| crystal | space group | system | functional | remark | result | lab value |
|---|---|---|---|---|---|---|
| face-centered cubic Sn | - | - | r2SCAN+rVV10 | - | cell volume per atom 26.9 Å³/atom | Sn (I41/amd): volume 27.05 Å³/atom (diffraction) |
| CoCdSi2As2 | R3m | - | SevenNet-l3i5 (machine-learned potential) | - | lowest zone-centre optic mode frequency (negative when imaginary) 24.73 cm-1 | - |
| InGaS2 | P-6m2 | keeping the InGaSe2 lattice | DFT-LDA | - | calculated direct band gap 0.468 eV | - |
| CdSnI4 | - | two-dimensional (2D) nanosheet | GGA-PBE | - | E_vac − E_CBM 3.92 eV | - |
| SrPbO3 | Pm-3m | - | GGA-PBE | - | G_VRH 56.95 GPa; aggregate Young's modulus Y (VRH) 144.0 GPa; second-order elastic constant C11 211.7 GPa; second-order elastic constant C12 46.63 GPa; second-order elastic constant C44 44.26 GPa; polycrystalline Poisson's ratio ν (Hill average) 0.264 | - |
| SrBaMn2O5 | Pmmm | - | GGA-PBE | doubtful: it includes the strain energy of another functional's geometry | enthalpy of formation -2.21 eV per atom | - |
| SiO2 | P6222 | [1-100]–[11-20] shear strain: +1.5% | rigid-ion Morse (force field) | - | strain energy per atom 0.563 meV atom⁻¹; shear stress τ 0.866 GPa | - |
| rock-salt VC | - | - | GGA-PBEsol | - | B0 329 GPa | - |
| VN | P63/mmc | - | PBE+rVV10L | - | calculated E_gap 0.00 eV | VN (NaCl type, Fm-3m): band gap 0 eV (a metal, no gap) |
| Hg2SnSe4 | I-4 | - | RPBE | - | cell volume per atom 32.8 Å³/atom | volume 27.55 Å³/atom (diffraction) |
| CaPbHf2O6 | P4/mmm | - | GGA-PBEsol | - | cell volume per atom 13.6 Å³/atom | - |
| LaPd2P2 | I4/mmm | - | GGA-PBEsol | - | enthalpy of formation -1.08 eV per atom | - |